Computed values

In experiments on GaPtMn (P63/mmc), the net moment is 1.1 μB/atom (saturated by a field of about 0.5 T along c, from 2 to 50 K, by magnetometry, on a single crystal). At the MS0 level, hexagonal GaPtMn shows a magnetic moment per atom of 1.34 Bohr magnetons per atom.
At the DFT-r2SCAN level, ordered Mg<sub>0.125</sub>Cd<sub>0.875</sub>O (P3m1, trigonal) shows a V/N of 15.6 Å^3/atom.